Computed values

DFT (PBEsol) run on CsIO3 [Pmn21] finished: V/N = 19.7 Å³ per atom [lab value: CsIO3 (R3m): volume = 20.37 Å³/atom (296 K, diffraction)]
hybrid DFT (HSE06) run on In3AlGaSb5 [Cm, No. 8] finished: V/N = 32.6 Å³ per atom
MACE-MPA-0 (machine-learned potential) run on ScTaN2O [Pmc21, No. 26] finished: V/N = 12.3 Å³ per atom
DFT (r2SCAN) run on Ag2SnTeO6 [R3] finished: V/N = 13.9 Å³ per atom
hybrid DFT (HSE06) run on Zr6AlO [R-3, No. 148] finished: V/N = 19.8 Å³ per atom
optB88-vdW run on CoNiGe2 [Pmc21] finished: V/N = 13.5 Å³ per atom
rVV10 run on Ga2BiSbSe4Te2 [Cm, No. 8] finished: V/N = 28.4 Å³ per atom
TM run on HfIr2Ga [I4/mmm] finished: V/N = 15.4 Å³ per atom
DFT (PBEsol) run on PtRh [P4/mmm, No. 123] finished: V/N = 14.3 Å³ per atom
hybrid DFT (HSE06) run on Hf4Nb3 [I4/mmm, No. 139] finished: V/N = 20.6 Å³ per atom
MS0 run on Hf3TiCN3 [Pmmm, No. 47] finished: V/N = 11.2 Å³ per atom
r2SCAN-L run on Pt2AuCu [P4mm, No. 99] finished: V/N = 15.3 Å³ per atom
rVV10 run on Bi4Te4SeS [P2/m, No. 10] finished: V/N = 33.4 Å³ per atom
HISS run on TiTaCu [P4/nmm], at 3 GPa finished: V/N = 15.3 Å³ per atom
DFT (r2SCAN) run on Li3TeH [Pm-3m] finished: V/N = 14.6 Å³ per atom
hybrid DFT (HSE06) run on Co3Pt6Ni2Pd [P-1] finished: V/N = 14.0 Å³ per atom
PET-MAD-S 1.6 (machine-learned potential) run on Sc2GeSe4 [Fd-3m] finished: V/N = 25.8 Å³ per atom
DFT (r2SCAN) run on In2Al2AsSb3 [P-4m2, No. 115] finished: V/N = 30.4 Å³ per atom
MACE-MPA-0 (machine-learned potential) run on SrH2SnO2BrCl [Cm] finished: V/N = 19.0 Å³ per atom
DFT (r2SCAN) run on Ba2SrWO6 [Fm-3m, No. 225] finished: V/N = 16.0 Å³ per atom
DFT (r2SCAN) run on inverse Heusler Fe2CoSi [F-43m], +1.5% biaxial strain in the (001) plane finished: V/N = 10.9 Å³ per atom
LAK run on tetragonal SrC2 [I4/mmm, No. 139], biaxially strained by -4.5% in the (001) plane finished: V/N = 17.8 Å³ per atom [lab value: unstrained SrC2 (I4/mmm): volume = 19.09 Å³/atom (diffraction)]
HISS run on Ag2CuAsTe4 [I-4], +2% biaxial strain in the (110) plane finished: V/N = 30.3 Å³ per atom
r2SCAN+rVV10 run on HfZrMoAu [F-43m, No. 216] finished: V/N = 18.6 Å³ per atom